Simulation summary

1. TiNbRu4Co2 (space group Pmm2): r2SCAN density of states within about 0.2 eV of the Fermi energy 1.110 states/eV per atom
2. tetragonal GeMnZn (space group P4/nmm): PET-OMat-S (machine-learned potential) (remark: not the ground state; without LO-TO splitting) highest Γ-point phonon frequency 267 1/cm
3. monoclinic Hf4S10Zr (space group C2/m): r²SCAN+D3(BJ) computed E_g 1.3 eV
4. monoclinic MnNiPd (space group C2/m), P = 5 GPa: PBEsol average volume per atom 12 Å3/atom
5. half-Heusler BiPtTb, at the lattice parameters of TbPtSb: PBEsol mean nearest-neighbour distance 2.832 Å, mean bond length between the Bi site and its 4 nearest neighbours 2.832 Å
6. double perovskite Ba2CdO6Re: AM05 magnetic moment per atom 0.1 μB per atom [measured: Ba2CdO6Re (I4/m): saturation moment per atom = 0.021 μB (polycrystal, 2 K, magnetometry at 7 T)]
7. monoclinic InIrY (space group C2/m): HSE06 density of states within about 0.2 eV of the Fermi energy 0.328 states/eV per atom, polycrystalline shear modulus in the Voigt-Reuss-Hill approximation 36.72 GPa, Hill-averaged Young's modulus 96.76 GPa, Poisson's ratio from the Hill-averaged bulk and shear moduli 0.318, v_L (polycrystal) 3.718 km/s, polycrystalline transverse sound velocity 1.922 km/s
8. monoclinic Al8Au2PdY4Zn (space group Cm): PBEsol computed E_g 0.0 eV
9. trigonal Co2Ni3Ru (space group P3m1): PET-OMat-S (machine-learned potential) average volume per atom 11 Å3/atom
10. trigonal Co8MoNb2Ta (space group P3m1): HISS (remark: doubtful: the cell isn't fully relaxed) computed E_g 0.0 eV
11. tetragonal Ag4AlSb2Sn (space group P-4m2): PET-MAD-S 1.6 (machine-learned potential) (remark: without LO-TO splitting) highest Γ-point phonon frequency 228 1/cm
12. wurtzite InN: LDA (remark: without LO-TO splitting) highest Γ-point phonon frequency 580 1/cm [measured: InN (F-43m): highest zone-centre phonon = 457 cm⁻¹ (film, Raman scattering)]
13. CaTi2O4-type Al2MgO4: r2SCAN effective mass of electrons 0.38 m0
14. rhombohedral In3S6Sc (space group R-3): PBEsol computed E_g 1.2 eV
15. hexagonal N2PbSn4Zn (space group P-6m2): optB88-vdW average volume per atom 23 Å3/atom
16. AuCuBr6 (space group P-3): mBEEF (remark: doubtful: it includes the strain energy of another functional's geometry) ΔE relative to the R-3 configuration 29.87 meV atom⁻¹
17. purple plague (Al2Au), -2% strain applied along the [110] axis: r2SCAN average volume per atom 18 Å3/atom [measured: unstrained Al2Au (Fm-3m): volume = 18.00 Å³/atom (diffraction)]
18. tetragonal O4Pb2Zr (space group I4/mmm), P = 12 GPa: PBEsol average volume per atom 14 Å3/atom
19. orthorhombic MnO4Se (space group Cmcm): r2SCAN longest O–X distance (X = first-shell neighbor) 1.680 Å
20. orthorhombic LaO4Y2 (space group Cmcm), biaxial ε_∥ = +1.5%, (001) plane: PBEsol energy relative to the unstrained structure 5.519 meV atom⁻¹, average in-plane stress (tensile positive) 4.042 GPa
21. monoclinic CrHf5N6 (space group C2/m): LDA (remark: not the ground state) density of states within about 0.4 eV of the Fermi energy 0.427 states/eV per atom, spin polarization near the Fermi level 18.06 %, maximum site-projected spin moment 2.119 Bohr magnetons
22. triclinic C4H5BrIN3 (space group P-1): PET-MAD-S 1.6+D3(BJ) (machine-learned potential) bulk modulus B_0 14 GPa
23. monoclinic N2Sc4Se3 (space group C2/m): r2SCAN average volume per atom 19 Å3/atom
24. W2Ir4CuNi (space group P4/nmm): PBEsol average volume per atom 14 Å3/atom
25. orthorhombic PbSe2Zn (space group Pmc21): HSE06 computed direct gap E_g,dir 2.396 eV, median optical transition energy 5.277 eV
26. trigonal Bi2Ge2S5 (space group P-3m1): GLLB-SC effective mass of electrons 0.25 m0
27. rhombohedral Br6PdSr (space group R-3): TASK computed E_g 1.3 eV
28. orthorhombic Po2Rb2Zn (space group Ibam): r2SCAN computed direct gap E_g,dir 1.725 eV
29. Ru2IrO6 (space group P-3m1), -1.6% biaxial strain in the (0001) plane: PBEsol+DMFT largest local d moment surviving at long times in the paramagnet 0.101 Bohr magnetons, largest instantaneous d-electron local moment 1.280 Bohr magnetons, m*/m_band 1.076
30. SrMoO3 (space group Imma), +4.5% shear strain between [100] and [001]: PBEsol+DMFT largest local d moment surviving at long times in the paramagnet 0.544 Bohr magnetons, largest instantaneous d-electron local moment 1.775 Bohr magnetons, m*/m_band 1.550
31. GeSi8C3 (space group P3m1): r2SCAN density of states within about 0.4 eV of the Fermi energy 0.157 states/eV per atom
32. rhombohedral BiCl6Li2Tl (space group R-3), P = 0.5 GPa: HSE06 computed direct gap E_g,dir 4.207 eV, hole effective mass (harmonic mean over directions) 0.763 m0